DFT results

compound; symmetry; system; expt.; theory; remark; result
Mg5BeNiSe8; Immm; -; -; DFT-PBEsol; -; formation energy -0.9 eV/atom
Mn4WHf; P-3m1; -; -; hybrid DFT (HSE06); -; calculated band gap 0.0 eV
C4Cl3CoO4Pb; R3; -; -; r²SCAN+rVV10; doubtful; hole mass (harmonic mean over directions) 8.800 m_e
Al2Co3Ta; P4/mmm; -; -; TM; -; volume 12 Å³/atom
1T'-MoTe2; -; -; -; optPBE-vdW; -; density of states within about 0.4 eV of the Fermi level 0.363 states/eV per atom
AlW4GeC2; P-6m2; -; -; HSEsol; without LO-TO splitting; highest zone-center phonon 648 cm-1
GaAl3Pt10Y2; Amm2; -; -; DFT-PBEsol; -; volume 16 Å³/atom
Sn4Cu2Au; C2/m; -; -; hybrid DFT (HSE06); -; volume 21 Å³/atom
Al6Rh3Ni2Co; Pm; -; -; PBEsol+DMFT; -; "largest lasting moment of a d shell in the paramagnet 0.299 μB; largest instantaneous moment of a d shell 1.354 μB; mass enhancement of the quasiparticles 1.272"
Nb2ZrCaO8; I-4m2; -; -; DD-r²SCANH; -; "calculated smallest direct gap 5.683 eV; median energy of the optical transitions 10.34 eV"
G-phase Al12Mn; -; -; -; hybrid DFT (HSE06); -; density of states within about 0.4 eV of the Fermi level 0.197 states/eV per atom
WMnRaO6; P312; under 6 GPa; -; hybrid DFT (HSE06); -; calculated band gap 3.5 eV
Bi2In4SeS; I-4m2; -; -; hybrid DFT (HSE06); -; volume 27 Å³/atom
Pd5Cu; P-62m; -; -; hybrid DFT (HSE06); -; calculated band gap 0.0 eV
MnTiAs; P-62m; 120° magnetic order; -; AM05; doubtful: the average over energy may be far from the value at the Fermi level itself, and can even change the other way; density of states within about 0.2 eV of the Fermi level 0.602 states/eV per atom
Pd3Se4; C2/m; uniaxially strained by -0.5% along [100]; -; GAM; -; density of states within about 0.2 eV of the Fermi level 0.484 states/eV per atom
GaPt2Sc; P4/mmm; -; -; DFT-PBEsol; -; bulk modulus 171 GPa
SnF4; C2/c; -; SnF4 (I4/mmm): volume 13.01 Å³/atom (diffraction); r²SCAN+D3(BJ); -; volume 11 Å³/atom
ScPt3Ge; P4mm; -; -; DFT (r2SCAN); -; volume 18 Å³/atom
PdS; P63/mmc; biaxial ε∥ = +1%, (0001) plane; -; MACE-MPA-0 (machine-learned potential); -; "energy relative to the unstrained cell 0.774 meV/atom; mean in-plane stress, positive in tension 0.799 GPa"
Ni5Pt2Fe2Mn; P4mm; uniaxially strained by -1.2% along [001]; -; DFT-PBEsol; -; "lattice constant a 2.629 Å; lattice constant c 17.13 Å; density 11.92 g/cm³; mean distance to the nearest neighbour 2.494 Å; shortest distance from Fe to its first shell of neighbours 2.451 Å; longest distance from Fe to its first shell of neighbours 2.629 Å"
CuBa2O3; Immm; -; -; DFT (LDA); -; density of states within about 0.2 eV of the Fermi level 0.119 states/eV per atom
SnU; R-3m; uniaxially strained by +2.4% along [0001]; -; WC; -; magnetic moment 1.0 μB/atom
ScTa2Ga4; I4/mmm; +0.75% biaxial strain in the (001) plane; -; LDA+SOC; -; volume 17 Å³/atom